Simulation summary

| Formula | Symmetry | System | Theory | Remark | Result | experiment |
|---|---|---|---|---|---|---|
| Co2RhNi3Mg6 | Immm | - | r2SCAN+SOC | - | average DOS within approximately ±0.4 eV of the Fermi level 0.644 states/eV per atom | - |
| ordered AlP₀.₈Sb₀.₂ | Imm2 | - | r2SCAN+D4 | - | conduction-band effective mass 0.33 m_0 | - |
| Ga₂SeSTe | Cc | - | r2SCAN+D3(BJ)-ATM | doubtful: it includes the strain energy of another functional's geometry | enthalpy of formation -0.67 eV/atom | - |
| Sb3AsNb4O16 | P1 | - | r2SCAN50+SOC | doubtful: the cell isn't fully relaxed | computed VBM–CBM gap 6.34 eV | - |
| W5VN6 | P-6m2 | - | r²SCAN | - | average DOS within approximately ±0.4 eV of the Fermi level 0.490 states/eV per atom | - |
| MnCr₅ | Cmmm | - | GGA-PBEsol | - | computed VBM–CBM gap 0.00 eV | - |
| Bi₄O₇ | P1̄ | ε_biax = -1% in the (001) plane | GGA-PBEsol | doubtful | total (electronic + ionic) dielectric constant 37.5 | - |
| Zn₃Pt | I4/mmm | - | HSE06 | - | volume 14.2 Å³/atom | - |
| PbTi2O5 | Pmmn | - | BEEF-vdW | - | enthalpy of formation -2.66 eV/atom | - |
| NiN | F-43m | on the lattice of MnN | LDA | - | net spin moment 0.00 μ_B/atom | - |
| AgSbSn | I4mm | - | r²SCAN | - | volume 24.2 Å³/atom | - |
| Ru₂VNb | P4/mmm | - | GGA-PBEsol | - | Debye temperature from elastic wave velocities 352.6 K | - |
| Ba₂TeBr₂ | R3̄m | - | r2SCAN+D3(BJ) | - | density 4.422 g/cc; average nearest-neighbor distance 3.281 Å; mean bond length at the Ba site for 6-fold coordination 3.369 Å | - |
| Mo₂WNbTa₂ | Cmmm | - | r2SCAN+SOC | - | enthalpy of formation -0.14 eV/atom | - |
| Cs3TaTe2Po2 | Fmm2 | - | r2SCAN+rVV10 | - | conduction-band effective mass 0.88 m_0 | - |
| AlInMn | P4₂/mmc | - | HSE12s | not the ground state | average DOS within approximately ±0.2 eV of the Fermi level 0.411 states/eV per atom; degree of spin polarisation around EF -8.11 %; maximum spin magnetic moment on a single atom 4.271 Bohr magnetons | - |
| In4PSb3 | R3m | -3% biaxial strain in the (0001) plane | LDA | - | average DOS within approximately ±0.2 eV of the Fermi level 0.049 states/eV per atom; total energy per atom referenced to zero strain 18.91 meV atom⁻¹; average in-plane normal stress (+ tensile, − compressive) -3.322 GPa | - |
| Al₂NiMo | Fm3̄m | ε_biax = +2% in the (001) plane | HSE06 | - | average DOS within approximately ±0.2 eV of the Fermi level 0.676 states/eV per atom; avg. Fermi velocity vF 4.947 10⁵ m/s; average in-plane normal stress (+ tensile, − compressive) 5.290 GPa | - |
| La4Cu3Ge | Pmm2 | - | GGA-PBEsol | - | enthalpy of formation -0.30 eV/atom | - |
| Pb4SSe2Te | P2/m | +1.6% biaxial strain in the (001) plane, other dimensions held | GFN1-xTB (tight binding) | - | total energy per atom referenced to zero strain 8.665 meV atom⁻¹; average in-plane normal stress (+ tensile, − compressive) 3.210 GPa | - |
| CuIr | P4mm | - | OFR2 | - | average DOS within approximately ±0.2 eV of the Fermi level 0.957 states/eV per atom | - |
| niobium monotelluride | P6̄m2 | - | optB88-vdW | - | volume 22.5 Å³/atom | - |
| InAlPAs | Pmc21 | - | r²SCAN | - | density 4.256 g/cc; average nearest-neighbor distance 2.454 Å; cell length a 4.058 Å; b 7.078 Å; cell parameter along the c axis 6.730 Å; average distance from the As site to its 4 nearest neighbors 2.531 Å | - |
| PdSr₂ | I4/mmm | - | r²SCAN | - | lowest Γ-point phonon frequency excluding acoustic modes (imaginary reported as negative) 51.13 1/cm | - |
| CaGe₄O₉ | C2 | ε_biax = +0.5% in the (010) plane | GGA-PBEsol | - | computed VBM–CBM gap 3.14 eV | - |
| CdCuAgSiS₄ | I4̄ | - | PET-MAD-S 1.6+D3(BJ) (machine-learned potential) | - | bulk modulus B0 71 GPa | - |
| AlRbPH | P6₃mc | ε_biax = +3% in the (0001) plane | B3LYP+SOC | - | computed direct gap Eg,dir 3.483 eV; total energy per atom referenced to zero strain 12.82 meV atom⁻¹; average in-plane normal stress (+ tensile, − compressive) 2.907 GPa | - |
| CdAg₂SiSe₂Te₂ | C2 | - | LDA | - | volume 26.8 Å³/atom | - |
| ordered SnSe₁.₅Te₀.₅ | P3m1 | - | r2SCAN+D3(BJ) | - | density 5.988 g/cc; average nearest-neighbor distance 2.761 Å; cell length a 3.893 Å; cell parameter along the c axis 12.72 Å; average distance from the Sn site to its 6 nearest neighbors 2.774 Å | - |
| PdCo₃N | Pm3̄m | - | r²SCAN | - | cell length a 3.790 Å; density 9.067 g/cc; average nearest-neighbor distance 2.052 Å | PdCo3N (Pm-3m): a = 3.806 Å (film, synchrotron X-ray diffraction) |
| CuLa₃Ge₃ | Imm2 | -3% biaxial (001) strain at constant perpendicular cell length | MACE-MPA-0 (machine-learned potential) | - | lowest Γ-point phonon frequency excluding acoustic modes (imaginary reported as negative) 46.39 1/cm | - |
| ordered Ga₂Te₂.₅Se₀.₅ | P1 | - | PET-OMat-S (machine-learned potential) | - | volume 32.2 Å³/atom | - |